DFT results

Calculations on W3Mo5 [Cmm2] (+2.4% uniaxial strain along [100]) with DFT (r2SCAN) yield a D(E) averaged from about 0.2 eV below to about 0.2 eV above EF of 0.553 states/eV per atom, an E_strain of 10.05 meV atom⁻¹ and a uniaxial normal stress (compression negative) of 9.034 GPa. With DFT-PBE, we obtain for TaZr2HfN4 [P3m1] (-0.5% (0001) biaxial strain) a D(E) averaged from about 0.4 eV below to about 0.4 eV above EF of 0.328 states/eV per atom, an E_strain of 1.127 meV atom⁻¹ and an average in-plane normal stress (+ tensile, − compressive) of -2.927 GPa. Calculations on SnCdHg4Sr2 [R-3m] with PET-OMAD-S (machine-learned potential) yield a formation enthalpy of -0.46 eV per atom. With MACE-MPA-0 (machine-learned potential), we obtain for ZnSiN2 [P-6m2] a formation enthalpy of -0.06 eV per atom. Experiment gives unstrained Ni0.75Pd0.25 (alloy, Fm-3m) a saturation moment per atom of 0.59 μB. With AM05, we obtain for PdNi3 [P4/mmm] (-2.4% uniaxial strain along [110]) a magnetization M of 0.56 μB per atom. Calculations on CdAs2O6 [P-31m] (+3% (0001) biaxial strain) with HSE06+D3(BJ) yield a computed Eg (direct) of 3.498 eV. With DFT-PBE, we obtain for chalcopyrite InCuSe2 (+1% (110) biaxial strain, out-of-plane dimension fixed) a mean nearest-neighbour distance of 2.516 Å, a shortest center-to-vertex distance in the In coordination polyhedron of 2.670 Å and a largest In–ligand distance in the first coordination shell of 2.676 Å. With DFT-PBE, we obtain for In2NaSr [Fm-3m] (-1.6% strain applied along the [110] axis) an average volume per atom of 30.5 Å^3/atom. Calculations on Fe2CoNi [P4/mmm] (+1% biaxial strain in the (100) plane) with DFT-PBEsol yield an average volume per atom of 11.0 Å^3/atom. Calculations on InGaAl3P5 [Imm2] (+2.4% biaxial strain in the (010) plane) with GFN1-xTB (tight binding) yield an average volume per atom of 23.3 Å^3/atom. Calculations on Ga3In2BSb6 [Pmm2] with PET-OMat-S (machine-learned potential) yield a min. optical phonon freq. at Γ (imag. as negative) of 34.83 1/cm. Calculations on TaCrP [Pnma] with DFT-PBE yield a magnetization M of 0.46 μB per atom. With PET-OMat-S (machine-learned potential), we obtain for CuAu2ClBr2 [P3m1] a min. optical phonon freq. at Γ (imag. as negative) of -80.04 1/cm. With PBEsol+D3, we obtain for GeC [P3m1] (-4.5% (0001) biaxial strain) a computed Eg (direct) of 3.300 eV. Calculations on ScGaSi2O7 [C2] with DFT-PBE yield a directional harmonic mean hole mass ⟨1/mh*⟩⁻¹ of 2.232 m_0. Calculations on CuNi [Cmmm] (pressure: 3 GPa) with PET-OMat-S (machine-learned potential) yield an average volume per atom of 11.1 Å^3/atom. Calculations on Cd2SeTe [P-4m2] with MACE-MPA-0 (machine-learned potential) yield an average volume per atom of 33.3 Å^3/atom. With PW91, we obtain for Zn2Ti [I4/mmm] a D(E) averaged from about 0.4 eV below to about 0.4 eV above EF of 0.665 states/eV per atom. In experiments on MnS2 (Pa-3), the ordered moment is 5 μB (for Mn, 4.2 K). With PBE+rVV10L, we obtain for MnS2 [Fd-3m] a D(E) averaged from about 0.4 eV below to about 0.4 eV above EF of 0.308 states/eV per atom, a spin polarisation in the vicinity of the Fermi level of -13.43 % and a largest on-site spin moment of 2.878 μ_B. Calculations on PdCo2Fe [P2/m] with DFT-PBEsol yield a lattice constant a of 4.404 Å, a cell length b of 2.585 Å, a unit-cell parameter c of 4.430 Å, a density of 9.757 g/cm³, a mean nearest-neighbour distance of 2.553 Å and a conventional unit-cell parameter β of 109.0 deg. Calculations on SnTiBa2O6 [P4/mmm] (-2.25% (110) biaxial strain) with PBE0 yield a computed Eg (direct) of 4.100 eV. Calculations on Zn3As2S2Cl8 [C2/m] (pressure: 2 GPa) with SevenNet-l3i5 (machine-learned potential) yield an average volume per atom of 22.5 Å^3/atom. Calculations on YCr2Ni3 [P6/mmm] with DFT-PBE yield a largest on-site spin moment of 2.550 μ_B. Calculations on B1 CsF (+3% (001) biaxial strain, out-of-plane dimension fixed) with HSE06@PBE yield a computed Eg (direct) of 7.643 eV. With PBE0@PBE, we obtain for Zn4SiGe3N8 [P1] (+2.4% uniaxial strain along [010]) a computed Eg (direct) of 4.059 eV. Calculations on GeCSi10 [Cm] (+2.25% shear deformation between [010] and [001]) with GFN1-xTB (tight binding) yield a computed band gap of 0.17 eV. In the lab, KYS2 (R-3m) shows an optical gap of 4.01 eV (at room temperature, from photoluminescence excitation spectra, on an Eu-doped single crystal). With HSE06@PBE, we obtain for KYS2 [R-3m] (+3% biaxial strain in the (0001) plane) a computed band gap of 3.63 eV. With AM05, we obtain for MnPBr [Pca2_1] (ferromagnetic order) a magnetization M of 0.34 μB per atom. Calculations on In7Au4Sb [Amm2] with DFT (LDA) yield a D(E) averaged from about 0.4 eV below to about 0.4 eV above EF of 0.312 states/eV per atom. Calculations on Al4As3P [P-43m] with DFT-PBEsol yield a lattice constant a of 5.625 Å, a density of 3.393 g/cm³ and a mean nearest-neighbour distance of 2.414 Å. Experimentally, TaN (P-6m2) has a volume of 10.78 Å³/atom (diffraction). With DFT-PBE, we obtain for θ-TaN [P-6m2] an average volume per atom of 10.9 Å^3/atom. Measurements on ZrPbO3 (Pm-3m) find a C11 of 212.3 GPa (cubic perovskite, single crystal, paraelectric phase, about 151 K above the antiferroelectric transition, Brillouin light scattering) and a C44 of 62.6 GPa (cubic perovskite, single crystal, paraelectric phase, close to the antiferroelectric transition temperature, Brillouin light scattering). Calculations on cubic perovskite ZrPbO3 with DFT-PBEsol yield an arithmetic mean of the Voigt and Reuss shear moduli of 83.33 GPa, a VRH-averaged elastic modulus E of 215.4 GPa, an elastic constant C11 of 334.4 GPa, an elastic constant C12 of 92.04 GPa and an elastic constant C44 of 64.59 GPa.